Simulation summary

Formula; Symmetry; System; experimental value; Theory; Remark; Result
K2TeCl6; Fm-3m; -; -; LDA; -; "Voigt–Reuss–Hill shear modulus 10.14 GPa; E_Hill 26.63 GPa; elastic modulus C11 34.12 GPa; elastic modulus C12 18.63 GPa; elastic modulus C44 12.14 GPa"
ScCo3C; Pm-3m; -; -; MACE-MPA-0 (machine-learned potential); -; "Voigt–Reuss–Hill shear modulus 76.19 GPa; E_Hill 199.5 GPa; elastic modulus C11 308.3 GPa; elastic modulus C12 106.7 GPa; elastic modulus C44 63.10 GPa; Poisson's ratio (Voigt–Reuss–Hill average) 0.309"
Sc2InYN4; No. 10; -; -; PET-OMat-S (machine-learned potential); -; "Voigt–Reuss–Hill shear modulus 109.9 GPa; E_Hill 272.1 GPa"
InAl2P3; No. 156; -; -; GFN1-xTB (tight binding); -; "Voigt–Reuss–Hill shear modulus 31.19 GPa; E_Hill 81.39 GPa; elastic modulus C11 114.8 GPa; elastic modulus C12 48.01 GPa; elastic modulus C13 42.66 GPa; elastic modulus C33 129.1 GPa"
TaW6; No. 69; -; -; GFN1-xTB (tight binding); -; "Voigt–Reuss–Hill shear modulus 138.7 GPa; E_Hill 357.6 GPa"
2H-elemental silver; -; -; "Ag (Fm-3m): shear modulus 28 GPa (single crystal), longitudinal speed of sound 3700 m/s (298 K, approximate typical value), transverse speed of sound 1.59 km/s (293 K, isotropic solid); Ag (fcc, Fm-3m): Young's modulus 75 GPa, Poisson's ratio 0.37"; EAM (force field); -; "Voigt–Reuss–Hill shear modulus 36.15 GPa; E_Hill 97.12 GPa; structural energy difference ΔE relative to the fcc phase 0.33 meV per atom; Poisson's ratio (Voigt–Reuss–Hill average) 0.343; polycrystalline longitudinal sound velocity 3.803 km s⁻¹; polycrystalline transverse sound velocity 1.858 km s⁻¹"
Sr2Ca2As2O; No. 44; -; -; r²SCAN; -; "Voigt–Reuss–Hill shear modulus 36.03 GPa; E_Hill 88.24 GPa"
zinc-blende zirconium monocarbide; No. 216; -; "ZrC (B1, Fm-3m): Young's modulus 400 GPa; ZrC (Fm-3m): shear modulus 163.5 GPa (isotropic average)"; PET-MAD-S 1.6 (machine-learned potential); -; "Voigt–Reuss–Hill shear modulus 49.65 GPa; E_Hill 134.3 GPa; ΔE relative to the B1 phase 618.2 meV per atom"
GeSi5; No. 156; -; -; GFN1-xTB (tight binding); -; "Voigt–Reuss–Hill shear modulus 44.38 GPa; E_Hill 113.0 GPa; elastic modulus C11 149.2 GPa; elastic modulus C12 53.85 GPa; elastic modulus C13 46.14 GPa; elastic modulus C33 156.5 GPa"
Ga8P3NAs4; R3m; -; -; GFN1-xTB (tight binding); -; "Voigt–Reuss–Hill shear modulus 33.34 GPa; E_Hill 85.21 GPa; elastic modulus C11 113.0 GPa; elastic modulus C12 42.92 GPa; elastic modulus C13 35.46 GPa; elastic modulus C33 122.0 GPa"
CdHgSnSe4; No. 82; -; -; PET-OMat-S (machine-learned potential); -; "Voigt–Reuss–Hill shear modulus 12.74 GPa; E_Hill 32.40 GPa; elastic modulus C11 36.29 GPa; elastic modulus C12 22.63 GPa; elastic modulus C13 16.87 GPa; elastic modulus C33 30.31 GPa"
zinc-blende indium(III) phosphide; No. 216; -; shear modulus 34 GPa, Young's modulus 89 GPa, C11 101.1 GPa, C12 57.6 GPa (cubic ZnS structure), C44 45.6 GPa; GGA-PBE; -; "Voigt–Reuss–Hill shear modulus 30.95 GPa; E_Hill 79.08 GPa; elastic modulus C11 86.31 GPa; elastic modulus C12 45.65 GPa; elastic modulus C44 41.03 GPa"
PTaF8; No. 65; -; -; PET-MAD-S 1.6+D3(BJ) (machine-learned potential); -; "Voigt–Reuss–Hill shear modulus 8.30 GPa; E_Hill 20.90 GPa"
TlGaPAs; No. 25; -; -; PET-MAD-S 1.6 (machine-learned potential); -; "Voigt–Reuss–Hill shear modulus 31.04 GPa; E_Hill 79.54 GPa; Poisson's ratio (Voigt–Reuss–Hill average) 0.281; polycrystalline longitudinal sound velocity 4.032 km s⁻¹; polycrystalline transverse sound velocity 2.224 km s⁻¹; Debye temperature from elastic constants 251.9 K"
ZrHfN2; Pmmn; -; -; PET-OMat-S (machine-learned potential); -; "Voigt–Reuss–Hill shear modulus 142.9 GPa; E_Hill 357.2 GPa; Poisson's ratio (Voigt–Reuss–Hill average) 0.249; polycrystalline longitudinal sound velocity 6.431 km s⁻¹; polycrystalline transverse sound velocity 3.716 km s⁻¹; Debye temperature from elastic constants 537.3 K"
BeCd2HgSe4; Pmm2; -; -; GGA-PBEsol; -; "Voigt–Reuss–Hill shear modulus 19.50 GPa; E_Hill 52.37 GPa"
h-scandium mononitride; No. 194; -; -; GGA-PBE; -; "Voigt–Reuss–Hill shear modulus 70.11 GPa; E_Hill 183.7 GPa; Poisson's ratio (Voigt–Reuss–Hill average) 0.310; polycrystalline longitudinal sound velocity 8.387 km s⁻¹; polycrystalline transverse sound velocity 4.400 km s⁻¹"
SiGe; No. 187; -; -; Tersoff (force field); -; "Voigt–Reuss–Hill shear modulus 55.51 GPa; E_Hill 137.1 GPa; elastic modulus C11 165.4 GPa; elastic modulus C12 53.51 GPa; elastic modulus C13 40.44 GPa; elastic modulus C33 175.9 GPa"
PbCu2S2; No. 139; -; -; GGA-PBEsol; -; "Voigt–Reuss–Hill shear modulus 26.74 GPa; E_Hill 72.51 GPa; elastic modulus C11 136.5 GPa; elastic modulus C12 52.02 GPa; elastic modulus C13 63.35 GPa; elastic modulus C33 123.0 GPa"
CdZnS2; No. 156; -; -; GGA-PBEsol; -; "Voigt–Reuss–Hill shear modulus 22.97 GPa; E_Hill 61.88 GPa; elastic modulus C11 95.64 GPa; elastic modulus C12 51.44 GPa; elastic modulus C13 46.99 GPa"
IrCu3Al8; C2; -; -; SevenNet-0 (machine-learned potential); -; "Voigt–Reuss–Hill shear modulus 5.96 GPa; E_Hill 17.53 GPa"
InGa4AlP6; No. 156; -; -; PET-MAD-S 1.6 (machine-learned potential); -; "Voigt–Reuss–Hill shear modulus 45.06 GPa; E_Hill 113.1 GPa; elastic modulus C11 141.2 GPa; elastic modulus C12 51.46 GPa; elastic modulus C13 33.23 GPa; elastic modulus C33 173.1 GPa"
NaCu7O4; No. 12; -; -; GGA-PBEsol; -; "Voigt–Reuss–Hill shear modulus 4.49 GPa; E_Hill 13.26 GPa; Poisson's ratio (Voigt–Reuss–Hill average) 0.477; polycrystalline longitudinal sound velocity 4.334 km s⁻¹; polycrystalline transverse sound velocity 0.901 km s⁻¹"
ScCo3P2; No. 191; -; -; PET-OMat-S (machine-learned potential); -; "Voigt–Reuss–Hill shear modulus 87.52 GPa; E_Hill 225.9 GPa; elastic modulus C11 281.6 GPa; elastic modulus C12 96.83 GPa; elastic modulus C13 126.7 GPa; elastic modulus C33 380.4 GPa"
Zr3Hf3N8; No. 166; -; -; PET-OMat-S (machine-learned potential); -; "Voigt–Reuss–Hill shear modulus 72.60 GPa; E_Hill 194.3 GPa; elastic modulus C11 310.0 GPa; elastic modulus C12 153.8 GPa; elastic modulus C13 134.0 GPa; elastic modulus C33 336.2 GPa"
SnSi5; No. 156; -; -; PET-OMat-S (machine-learned potential); -; "Voigt–Reuss–Hill shear modulus 47.39 GPa; E_Hill 117.0 GPa; elastic modulus C11 142.0 GPa; elastic modulus C12 40.44 GPa; elastic modulus C13 35.02 GPa; elastic modulus C33 156.6 GPa"
Ba2SrTi3O9; No. 38; -; -; rigid-ion Morse (force field); doubtful; "Voigt–Reuss–Hill shear modulus 89.32 GPa; E_Hill 226.9 GPa; Poisson's ratio (Voigt–Reuss–Hill average) 0.270; polycrystalline longitudinal sound velocity 7.040 km s⁻¹; polycrystalline transverse sound velocity 3.951 km s⁻¹; Debye temperature from elastic constants 563.0 K"
Y2GaN3; No. 139; at the lattice parameters of Y2InN3; -; GGA-PBEsol; -; "Voigt–Reuss–Hill shear modulus 91.82 GPa; E_Hill 218.5 GPa; elastic modulus C11 275.3 GPa; elastic modulus C12 28.98 GPa; elastic modulus C13 72.73 GPa"
rhombohedral CsGeBr3; R3m; -; -; GGA-PBEsol; -; "Voigt–Reuss–Hill shear modulus 11.64 GPa; E_Hill 28.25 GPa; elastic modulus C11 34.54 GPa; elastic modulus C12 9.18 GPa; elastic modulus C13 9.54 GPa"
CoCu3; Cmmm; -; -; SevenNet-0 (machine-learned potential); -; "Voigt–Reuss–Hill shear modulus 45.44 GPa; E_Hill 123.6 GPa; Poisson's ratio (Voigt–Reuss–Hill average) 0.360; polycrystalline longitudinal sound velocity 4.831 km s⁻¹; polycrystalline transverse sound velocity 2.260 km s⁻¹; Debye temperature from elastic constants 334.2 K"
In2PSb; No. 160; -; -; MACE-MPA-0 (machine-learned potential); -; "Voigt–Reuss–Hill shear modulus 18.27 GPa; E_Hill 48.64 GPa; elastic modulus C11 80.54 GPa; elastic modulus C12 36.43 GPa; elastic modulus C13 30.99 GPa; elastic modulus C33 74.44 GPa"
wurtzite indium(III) arsenide; -; -; InAs (F-43m): shear modulus 28 GPa, Young's modulus 74 GPa; r²SCAN; -; "Voigt–Reuss–Hill shear modulus 28.30 GPa; E_Hill 72.92 GPa; elastic modulus C11 98.65 GPa; elastic modulus C12 42.14 GPa; elastic modulus C13 30.12 GPa; elastic modulus C33 114.6 GPa"